DFT results

α-uranic oxide (space group P-3m1)
functional: r2SCAN meta-GGA
average volume per atom: 13 Å³ per atom
lab value: UO3 (Pm-3m): volume = 17.82 Å³/atom (diffraction)

Tb2ThNi2 (space group C2/m)
functional: r2SCAN meta-GGA
average volume per atom: 23 Å³ per atom

Rh4Ge5 (space group P-4c2)
functional: r2SCAN meta-GGA
average volume per atom: 16 Å³ per atom

RbPbSnTe2Cl (space group Pmn2_1)
functional: HSE06 hybrid DFT
average volume per atom: 36 Å³ per atom

PbTeO3 (space group P41)
functional: r2SCAN meta-GGA
average volume per atom: 17 Å³ per atom
lab value: PbTeO3 (C2/c): volume = 17.79 Å³/atom (diffraction)

YZrF7 (space group P42nm)
functional: r2SCAN meta-GGA
average volume per atom: 15 Å³ per atom

ZnRe2O8 (zinc perrhenate) (space group P-3m1)
functional: r2SCAN meta-GGA
average volume per atom: 16 Å³ per atom

LaPtTl (space group P-62m)
functional: r2SCAN meta-GGA
average volume per atom: 25 Å³ per atom

KTeF5 (potassium pentafluorotellurate(IV)) (space group Pbcm)
functional: r2SCAN meta-GGA
average volume per atom: 17 Å³ per atom
lab value: volume = 17.39 Å³/atom (diffraction)

AuRhF6 (space group R-3)
functional: r2SCAN meta-GGA
average volume per atom: 13 Å³ per atom

Ca2NiPd (space group Fm-3m)
functional: r²SCAN+rVV10
average volume per atom: 20 Å³ per atom

Na3ScBr6 (space group P-31c)
functional: HSE06 hybrid DFT
average volume per atom: 31 Å³ per atom
lab value: volume = 29.78 Å³/atom (diffraction)

LaCu2In (space group Fm-3m)
functional: DFT (PBE)
average volume per atom: 21 Å³ per atom
lab value: volume = 20.14 Å³/atom (diffraction)

CsCl-type thorium monoselenide
functional: r2SCAN meta-GGA
average volume per atom: 25 Å³ per atom
lab value: ThSe (Fm-3m): volume = 25.35 Å³/atom (diffraction)

TaOI2 (space group C2/m)
functional: r²SCAN+rVV10
average volume per atom: 27 Å³ per atom
lab value: volume = 26.61 Å³/atom (293 K, diffraction)

TiRe4OsN2 (space group P-6m2)
functional: DFT (PBEsol)
average volume per atom: 12 Å³ per atom